DFT results

crystal & symmetry & case & theory & remark & result & measured \\
\hline
WTiO$_4$ & I$\bar{4}$m2 & (001) biaxial strain, ε = -2% & PBEsol+U & - & volume 11 Å^3/atom & - \\
KPbCl3 & Pm-3m & - & WC & - & orientationally averaged effective hole mass (harmonic average) 0.185 m0 & - \\
CaPbTe$_2$ & P4/mmm & (001) biaxial strain, ε = +1.6% & TPSS & - & orientationally averaged effective hole mass (harmonic average) 0.186 m0; energy difference ΔE with respect to the unstrained lattice 4.907 meV atom⁻¹; avg. in-plane stress (+ = tension) 1.532 GPa & - \\
alpha-cobalt metal & P6$_3$/mmc & (0001) biaxial strain, ε = +1.2% & PBEsol & doubtful & average electron speed at the Fermi level 3.433 10⁵ m/s & - \\
Sc$_2$GaAlO$_6$ & R3 & - & LDA & - & orientationally averaged effective hole mass (harmonic average) 1.585 m0 & - \\
3C-carborundum & - & under uniaxial strain of -1.2% in the [001] direction & GW (G0W0 from LDA) & - & calculated band gap E$_g$ 2.1 eV & unstrained SiC (β (cubic, diamond-type), F-43m): band gap = 2.2 eV \\
KAuS & Cmcm & under uniaxial strain of -2.4% in the [001] direction & SevenNet-0 (machine-learned potential) & doubtful: it relaxed to a cell whose proportions differ from the given one's by over 8% & volume 30 Å^3/atom & unstrained KAuS (Cmcm): volume = 26.89 Å³/atom (diffraction) \\
Pd$_3$As$_2$Se$_2$ & C2/m & [010]–[001] shear strain: +1.8% & PBEsol & - & D(E) averaged from about 0.4 eV below to about 0.4 eV above E$_F$ 0.390 states/eV per atom; energy difference ΔE with respect to the unstrained lattice 0.171 meV atom⁻¹; τ 0.162 GPa & - \\
CdHgS$_2$ & P$\bar{4}$m2 & [110]–[001] shear strain: +2.25% & Stillinger-Weber (force field) & - & energy difference ΔE with respect to the unstrained lattice 1.480 meV atom⁻¹; τ 0.830 GPa & - \\
YTiO$_3$ & Pm$\bar{3}$m & - & r²SCAN & - & D(E) averaged from about 0.2 eV below to about 0.2 eV above E$_F$ 0.392 states/eV per atom & - \\
ZnSn3O4 & P4mm & - & HSE06@PBE & - & calculated minimum direct band gap 2.257 eV & - \\
hafnium germanate & P$\bar{4}$m2 & at 16 gigapascals & PBE & - & change in cell volume -8.496 % & - \\